Computed values

Sn4S3Se5 (Cm) by PBE+D3(BJ) -> density 5.422 g/cm³, mean distance to the nearest neighbour 2.650 Å, lattice constant a 24.11 Å, lattice constant b 3.778 Å, lattice constant c 6.527 Å, β of the conventional cell 95.77 °
WMo3Se2Te6 (P3m1) by rVV10 -> mean electron effective mass 0.87 m_e
PbMn4SeTe4 (R3m, no. 160) by MACE-MPA-0 (machine-learned potential) -> formation energy -0.20 eV/atom
InAlO3 (Cm, no. 8), -0.8% biaxial strain in the (010) plane by DFT (PBEsol) -> longest distance from Al to its first shell of neighbours 2.025 Å, strain normal to the (010) plane 0.427 %
MnZn3 (P4/mmm), +0.8% biaxial strain in the (001) plane by DFT (PBE) -> strain normal to the (001) plane -0.851 %
NbP (I41md) by LAK -> bulk modulus 181 GPa; vs experiment: bulk modulus = 207 GPa (synchrotron XRD in a diamond anvil cell)
ZnCoNiO4 (Imma, no. 74) by DFT (PBEsol) -> net magnetic moment 0.14 μB/atom
Ge2As2Te5 (P-3m1, no. 164), P-3m1 order with 0% unlike pairs by vdW-DF (remark: doubtful: it includes the strain energy of another functional's geometry) -> energy relative to the P-3m1 order with 29% unlike pairs 34.13 meV/atom
LiCaSb (P4/nmm, no. 129), +3% biaxial strain in the (001) plane by HSE06 hybrid DFT -> calculated band gap 1.50 eV
SnF2 (P4_12_12, no. 92), +1.6% uniaxial strain along [100] by PET-OMat-S (machine-learned potential) (remark: without LO-TO splitting) -> highest zone-center phonon frequency 407 cm-1
Cd2GaTaP4 (Pmm2, no. 25) by DFT-LDA -> formation energy -0.06 eV/atom
RuNiGe2 (P21), at 4 GPa by MACE-MPA-0 (machine-learned potential) -> volume 13.3 Å³/atom
Nd2ZnTiO6 (P4/mmm, no. 123) by DFT (PBEsol) -> volume 11.6 Å³/atom
layered perovskite Sr2MoO4 (I4/mmm, no. 139), -0.8% biaxial strain in the (100) plane by DFT (PBEsol) -> lattice constant c 12.70 Å, density 5.854 g/cm³, mean distance to the nearest neighbour 2.102 Å, shortest distance from O to its first shell of neighbours 1.922 Å, longest distance from O to its first shell of neighbours 2.086 Å, strain normal to the (100) plane 0.442 %; vs experiment: unstrained Sr2MoO4 (K2MgF4 type, I4/mmm): a = 3.92, c = 12.84 Å
SnSi5 (P3m1, no. 156) by r2SCAN meta-GGA -> calculated smallest direct gap 0.688 eV
LuPt2Si2 (I4/mmm, no. 139) by MACE-MPA-0 (machine-learned potential) -> formation energy -0.99 eV/atom
Fe3Co2Pt (P-3m1, no. 164), +3.38% shear strain between [11-20] and [0001] by DFT (PBEsol) -> density of states within about 0.2 eV of the Fermi level 1.028 states/eV per atom, spin polarisation near the Fermi level -72.54 %, largest spin moment on one atom 2.737 μB, energy relative to the unstrained cell 0.947 meV/atom, shear stress 0.813 GPa
In4Al2N5P (P3m1, no. 156) by MACE-MPA-0 (machine-learned potential) -> bulk modulus 113 GPa
MgCd2S2Se (P3m1, no. 156), -2.4% biaxial strain in the (11-20) plane by DFT (PBEsol) -> volume 24.5 Å³/atom
AgInBr2 (P-3m1, no. 164), +1.5% biaxial strain in the (0001) plane by B3LYP -> calculated band gap 2.69 eV
Ni2Cu2N (P4/mmm, no. 123), +1.6% uniaxial strain along [110], other dimensions held by r2SCAN+rVV10 (remark: doubtful) -> density of states within about 0.2 eV of the Fermi level 0.425 states/eV per atom, spin polarisation near the Fermi level -42.85 %
Pb3ZrTi2O9 (Pmm2, no. 25) by r2SCAN meta-GGA -> volume 13.6 Å³/atom
In3P2As (P3m1, no. 156) by DFT (PBE) -> formation energy -0.23 eV/atom
Er5Ni2In (I4/mcm, no. 140) by DFT (PBE) -> volume 24.0 Å³/atom